First-principles data

A P substitutional on S (site 4 of 7) in monoclinic W2Mo2S7Se (No. 8) (1 out of 14) was studied in PBE+D3(BJ), where its calculated largest energy gap near the Fermi level equals 0.528 eV and its calculated occupied-unoccupied gap equals 0.000 eV.

Within GGA-PBE, a (010)-oriented orthorhombic YScInN3 surface (No. 44) (7.1 Å thick film) is found to have an ionisation energy of 3.9 eV.

Within GGA-PBEsol, orthorhombic TiRuO4 (No. 65) is found to have a density of states N(E) averaged over approximately E_F ± 0.4 eV of 0.552 states/eV per atom, a spin polarization near the Fermi level of -30.72 % and a maximum spin magnetic moment on a single atom of 0.811 μB.

The (010) surface of SiC (Cm) (4.2 Å film) was studied in GGA-PBE (remark: doubtful), where its density of states N(E) averaged over approximately E_F ± 0.2 eV equals 0.190 states/eV per atom.

Within r²SCAN, a N substitutional on O (site 2 of 10) in monoclinic Ta3VO10 (No. 6) (10% N doping) is found to have a net spin magnetisation per cell of 1 μB.

a (11-20)-oriented trigonal InGaAsSb surface (No. 156) (4.3 Å thick film) was studied in GGA-PBEsol, where its avg. NN distance r_NN equals 2.502 Å, its film thickness (nucleus to nucleus) equals 2.757 Å and its minimum interatomic distance equals 2.412 Å.

Within PET-OMAD-S+D3(BJ) (machine-learned potential), InGaSe2 (R3m) is found to have a lowest Γ-point phonon frequency excluding acoustic modes (imaginary reported as negative) of 27.75 cm^-1.

Within PET-MAD-S 1.6 (machine-learned potential), a (100)-oriented monoclinic AlGaO3 surface (5.9 Å thick film) is found to have an E_surf of 0.6 J m-2.

A neutral Ni vacancy in FeCoNi (I4mm) (27-atom cell) was studied in GGA-PBE, where its density of states N(E) averaged over approximately E_F ± 0.4 eV equals 1.109 states/eV per atom, its spin polarization near the Fermi level equals -63.44 %, its net spin magnetisation per cell equals 44.37 μB and its maximum spin magnetic moment on a single atom equals 2.689 μB.

Within revPBE, a sheet of Hf2TiS6 is found to have an ionisation energy of 6.0 eV.

Within PET-OMat-S+D3(BJ) (machine-learned potential), trigonal ZrSn3Se8 (No. 164) is found to have an elastic stiffness coefficient c44 of 9.20 GPa and a Poisson's ratio (Hill) of 0.298.

Within PW91, a (001)-oriented orthorhombic PtSn4 surface (No. 68) (9.8 Å thick film) is found to have a vacuum work function of 4.3 eV. Experiment gives PtSn4 (orthorhombic PtSn4, Ccce) a work function of 4.7 eV (film, (010) face, photoemission secondary electron cut-off).

orthorhombic Al3AsPSb (No. 20) was studied in r²SCAN (remark: doubtful), where its electron effective mass m* equals 0.35 m_e.

Within WC, a (11-20)-oriented trigonal TaNbC surface (No. 156) (9.3 Å thick film) is found to have a density of states N(E) averaged over approximately E_F ± 0.2 eV of 0.589 states/eV per atom.

A Bi substitutional on Ge in cubic Ge3N4 (No. 220) (1 out of 12) was studied in r²SCAN, where its net spin magnetisation per cell equals 0.926 μB and its maximum spin magnetic moment on a single atom equals 0.144 μB.

Within DFT-LDA, a neutral Cl-site vacancy (site 4 of 4) in trigonal Nb3Cl8 (No. 164) (44-atom supercell) (remark: doubtful) is found to have a density of states N(E) averaged over approximately E_F ± 0.4 eV of 0.302 states/eV per atom.